Within MACE-MPA-0 (machine-learned potential), MgHgZn<sub>2</sub>S<sub>4</sub> (I-42m, No. 121) is found to have an atomic volume of 22.5 Å³ per atom. Zr2MnRh (Cmmm) was studied in GGA-PBEsol, where its density of states N(E) averaged over approximately E<sub>F</sub> ± 0.2 eV equals 0.437 states/eV per atom. Within SCAN, AgAlGeO<sub>4</sub> (C2, No. 5) (remark: doubtful: it includes the strain energy of another functional's geometry) is found to have a ΔE relative to the I-4 ordered structure (100% unlike pairs) of 20.10 meV per atom. Within RPA@r2SCAN, TaNbW4 (C2/m) is found to have a ΔH<sub>f</sub> of -0.07 eV atom⁻¹. TaS<sub>2</sub> (tantalum disulfide) (Fmm2, No. 42) was studied in HSE06+D3(BJ), where its density of states N(E) averaged over approximately E<sub>F</sub> ± 0.2 eV equals 0.584 states/eV per atom and its mean magnitude of the group velocity on the Fermi surface equals 3.516 10⁵ m/s. MnAl<sub>2</sub>TiO<sub>6</sub> (R3, No. 146) was studied in r2SCAN+rVV10 (remark: not the ground state), where its maximum spin magnetic moment on a single atom equals 4.205 μ_B. Within MVS, SiO<sub>2</sub> (silica) (P6<sub>3</sub>22, No. 182) is found to have a conduction-band effective mass of 0.58 m0. In the lab, SiO2 (amorphous) shows an electron mass of 0.5 m_e (film, tunnelling effective mass, thermally grown thin oxide, Fowler-Nordheim tunnelling). Fe<sub>7</sub>Co<sub>2</sub> (P-3m1, No. 164) ((0001) plane strained biaxially by +1%) was studied in optPBE-vdW, where its density of states N(E) averaged over approximately E<sub>F</sub> ± 0.2 eV equals 0.536 states/eV per atom, its near-E<sub>F</sub> spin polarization equals -10.70 %, its maximum spin magnetic moment on a single atom equals 2.614 μ_B, its E(ε) − E(0) equals 2.498 meV per atom and its avg. in-plane stress (+ = tension) equals 3.646 GPa. Within WC, Li2MoF6 (P312) (-0.5% biaxial strain in the (0001) plane) is found to have a net magnetization of 0.22 μB/atom. Within PET-OMat-S (machine-learned potential), WRuNiSi3 (R3m) is found to have a single-crystal elastic constant C44 of 65.91 GPa, a polycrystalline Poisson's ratio ν (Hill average) of 0.384, an aggregate compressional wave velocity V<sub>P</sub> of 5.307 km/s, an isotropic aggregate V<sub>S</sub> of 2.301 km/s and a Debye temperature derived from elastic moduli of 314.6 K. La<sub>4</sub>CuO<sub>7</sub> (C2/m, No. 12) (-1.6% [100] uniaxial strain) was studied in PBEsol+DMFT, where its calculated band gap equals 0.00 eV. Within GGA-PBEsol, Pd5InSb (P4/mmm) is found to have a density of states N(E) averaged over approximately E<sub>F</sub> ± 0.2 eV of 0.191 states/eV per atom. TaPd<sub>3</sub> (Pmmn, No. 59) was studied in HSE, where its atomic volume equals 15.1 Å³ per atom. In experiments on TaPd3 (I4/mmm), the volume is 15.01 Å³/atom (diffraction). Within PET-OMat-S (machine-learned potential), La2RhIn8 (P4/mmm) (+2.25% shear strain between [001] and [110]) is found to have an E(ε) − E(0) of 1.299 meV per atom and a shear stress of 0.722 GPa. Within r²SCAN, t-zirconia is found to have a calculated band gap of 4.57 eV. In the lab, ZrO2 (P42/nmc) shows a band gap of 5.8 eV (tetragonal). Within MS-B86bl, LaPt2Al2 (P4/nmm) is found to have an atomic volume of 19.4 Å³ per atom.